Computed values

CuNiP (F4̄3m, No. 216) by WC => density of electronic states g(E) within roughly 0.2 eV on either side of the Fermi level 0.561 states/eV per atom, average electron speed at the Fermi level 6.583 10⁵ m/s
Nb2TiSiC4 (P3m1) by GGA-PBEsol (remark: without LO-TO splitting) => top zone-centre optical mode 703 cm^-1
Pt₂PdSi (Fmmm, No. 69) by GGA-PBEsol => ΔE_f -0.6 eV atom⁻¹
V2Zn3 (P-1) by HISS => calculated bandgap energy 0.0 eV
WMnRuAl (F-43m) by HSE => calculated bandgap energy 0.0 eV
Hg5MnSe2Te4 (P3m1) by HSE (remark: not the ground state) => calculated bandgap energy 0.0 eV
Ti₂Cd (I4/mmm, No. 139) by MS0 => V/N 18 Å^3/atom; vs measured: volume 18.36 Å³/atom (diffraction)
Sc₃Al₃P₂O₆ (C2/m, No. 12) by r2SCAN+D3(BJ)-ATM => m_e* 1.87 m_0
Hf2Zr2VMoNi2 (I4mm) by GGA-PBEsol => calculated bandgap energy 0.0 eV
YSc₂InN₄ (P4/mmm, No. 123), +2% biaxial strain in the (001) plane, other dimensions held by SOGGA (remark: doubtful: the gap is so narrow that the bands may be crossed or inverted) => calculated bandgap energy 0.1 eV
TiNi2Si (P63/mmc) by GGA-PBEsol => intrinsic resistivity at 300 K 36 uOhm cm
CuPtCd₄ (P4/mmm, No. 123) by LDA (remark: doubtful) => enthalpy of mixing ΔH_mix from the Fm3̄m end members PtCd₂ and CuCd₂ 5.374 meV per atom
MgYAlSi₂ (P3m1, No. 156) by r²SCAN => V/N 21 Å^3/atom
Hf₂TiZr₆Ag₃ (Cmmm, No. 65) by r²SCAN => V/N 21 Å^3/atom
Ca₂LaC₂ (R3̄m, No. 166), on the lattice of Ca2LaN2 by rVV10 => min. optical phonon freq. at Γ (imag. as negative) 26.66 cm^-1
ReAlB₄ (P6/mmm, No. 191) by HSE => ΔE_f 0.1 eV atom⁻¹
BaLu2As2 (I4/mmm), on the lattice of BaSc2As2 by GGA-PBEsol => density of electronic states g(E) within roughly 0.2 eV on either side of the Fermi level 0.858 states/eV per atom, orientationally averaged unscreened plasma frequency 3.355 eV, in-plane Drude plasma frequency 2.920 eV, Drude plasma energy ħω_p along the c axis 4.089 eV, ρ_0λ averaged over transport directions 16.68 10⁻¹⁶ Ω m², (ρλ)_ab 19.22 10⁻¹⁶ Ω m²
ZnHgSe₂ (Cm, No. 8) by PET-MAD-S 1.6 (machine-learned potential) => bulk modulus 53 GPa
rhombohedral GdOF by GGA-PBEsol => largest single-site spin moment (m_max) 6.794 μ_B
CdI2-type SiS2 (P-3m1), -0.5% uniaxial strain along [11-20] by rev-vdW-DF2 => E_strain 0.301 meV per atom, uniaxial stress σ (positive in tension) -0.969 GPa
bct Si (I4/mmm, No. 139), at 2 GPa by r2SCAN+rVV10 => V/N 21 Å^3/atom; vs measured: Si (Fd-3m) at ambient pressure: volume 20.02 Å³/atom (298 K, diffraction)
Ca₂AlBiO₆ (R3, No. 146) by GGA-PBEsol => static relative permittivity 12
Al₃PAs₂ (P3m1, No. 156) by GGA-PBEsol => calculated bandgap energy 1.5 eV
MgLu₃O (Pm3̄m, No. 221) by HSE => speed of sound (shear waves, polycrystal) 2.398 km/s, Debye temperature from elastic constants 286.4 K